First-principles data

KLuSnO$_{4}$ in Pmc2$_{1}$, orthorhombic by r2SCAN+rVV10 → calculated density 6.98 g/cm³, E$_{hull}$ (compound itself excluded from the hull) -1 meV per atom, E$_{coh}$ per atom 5.55 eV/atom
Ho$_{3}$NiBi$_{3}$ in I$\bar{4}$m2, tetragonal by r²SCAN → E$_{form}$ -0.92 eV/atom
TbBi$_{2}$O$_{4}$Cl in P4/mmm, tetragonal by r²SCAN → calculated density 8.34 g/cm³, E$_{hull}$ (compound itself excluded from the hull) -80 meV per atom
Heusler Ni$_{2}$MnSb in Fm$\bar{3}$m, cubic by r²SCAN → E$_{form}$ -0.19 eV/atom
orthorhombic CaZrO3 in Pnma by r2SCAN+rVV10 → calculated density 4.65 g/cm³, E$_{hull}$ (compound itself excluded from the hull) -20 meV per atom, E$_{coh}$ per atom 7.00 eV/atom [measured: density = 4.621 g/cm³ (perovskite type, X-ray cell volume)]
ScRu$_{4}$B$_{4}$ in I4$_{1}$/acd, tetragonal, compare: mixture by LDA → computed E$_{g}$ (LDA) 0.00 eV [measured: band gap = 0 eV (a metal, no gap)]
diamond (C), doped with 10^19.3 cm⁻³ B, grown at 1500 °C by r2SCAN → log10 of the hole concentration in cm⁻³ 18.20, log₁₀ of the solubility C$_{sol}$ in cm⁻³ 20.04, supersaturation Δμ -0.557 eV
ZnIr4B3 in Pmmm by r²SCAN → E$_{form}$ -0.12 eV/atom